First-principles data

rVV10 gives the point defect Pb$_{Sb}$ in trigonal Ge$_2$Sb$_2$Te$_5$ (1 in 8) an a-axis lattice constant of 4.333 Å, a c of 17.46 Å, a mean distance between the dopant and its 6 nearest neighbours of 3.232 Å and a relative change in volume per atom of -0.034 %. r2SCAN meta-GGA gives Ga$_2$Nb$_3$ (P4/mbm) an a-axis lattice constant of 6.901 Å and a c of 3.508 Å. In the lab, Ga2Nb3 (P4/mbm) shows a = 6.922, c = 3.5 Å (diffraction). DFT-LDA gives Al$_7$Pt$_3$ (Im-3m) an a-axis lattice constant of 8.681 Å. r2SCAN meta-GGA gives Al$_4$PSbAs$_2$ (I-4) an a-axis lattice constant of 5.751 Å and a c of 11.48 Å. DFT (PBEsol) predicts that the point defect Ti$_{Zr}$ (site 1 of 3) in Zr$_3$HfN$_4$ (P-3m1) (16.7% Ti) has an a-axis lattice constant of 3.125 Å, a c of 21.54 Å, a mean distance between the dopant and its 6 nearest neighbours of 2.194 Å and a relative change in volume per atom of -2.508 %. r2SCAN meta-GGA gives TiGeSi (Fdd2) an a-axis lattice constant of 4.904 Å, a b-axis lattice constant of 8.642 Å and a c of 8.429 Å. PBE+D3(BJ) predicts that the point defect Sb$_{Te}$ in moncheite (PtTe$_2$) (16.7% Sb) has an a-axis lattice constant of 4.044 Å, a c of 5.071 Å, a mean distance between the dopant and its 3 nearest neighbours of 2.692 Å and a relative change in volume per atom of -0.906 %. DFT (PBE) gives the point defect Nb$_{W}$ in ReWO$_6$ (P4/mmm) (1 in 4) an a-axis lattice constant of 3.817 Å, a c of 7.646 Å, a mean distance between the dopant and its 6 nearest neighbours of 1.962 Å and a relative change in volume per atom of 0.952 %.